Calculated properties

1. zinc-blende GaN (F-43m): rev-vdW-DF2 (remark: without LO-TO splitting) highest optical phonon frequency at Γ 528 cm-1 [experiment: highest zone-centre phonon 552 cm⁻¹]
2. ScInN2 (P-6m2), +3.6% uniaxial strain along [0001]: PBEsol (remark: without LO-TO splitting) highest optical phonon frequency at Γ 557 cm-1
3. rhombohedral ruthenium nickel silicide (Ru3NiSi8) (R-3m): PET-OMat-S (machine-learned potential) (remark: without LO-TO splitting) highest optical phonon frequency at Γ 336 cm-1
4. rock-salt LaAs (Fm-3m), at 1 GPa: PBEsol (remark: without LO-TO splitting) highest optical phonon frequency at Γ 134 cm-1
5. trigonal InBNSb (P3m1), +2.4% biaxial strain parallel to (0001), zero out-of-plane strain: PBEsol (remark: without LO-TO splitting) highest optical phonon frequency at Γ 837 cm-1
6. cubic perovskite caesium lead iodide, under 1 GPa pressure: PBEsol (remark: without LO-TO splitting) highest optical phonon frequency at Γ 97 cm-1
7. hexagonal tin zinc selenide (SnZnSe2) (P-6m2): LDA (remark: without LO-TO splitting) highest optical phonon frequency at Γ 286 cm-1
8. ZrN (P63/mmc), +2.25% biaxial strain in the (10-10) plane: PBE (remark: without LO-TO splitting) highest optical phonon frequency at Γ 572 cm-1
9. hexagonal Zr2N2S (P6_3/mmc), -1.5% strain applied along the [1-100] axis: r2SCAN (remark: without LO-TO splitting) highest optical phonon frequency at Γ 644 cm-1
10. rhombohedral cobalt chromium oxide (CoCrO3) (R32): PET-OMat-S (machine-learned potential) (remark: without LO-TO splitting) highest optical phonon frequency at Γ 645 cm-1
11. rhombohedral indium gallium aluminum oxide (In2GaAlO6) (R3): SevenNet-l3i5 (machine-learned potential) (remark: without LO-TO splitting) highest optical phonon frequency at Γ 638 cm-1
12. hexagonal zinc vanadium nitride (Zn3VN3) (P6_3/mmc): PET-OMAD-S (machine-learned potential) (remark: without LO-TO splitting) highest optical phonon frequency at Γ 847 cm-1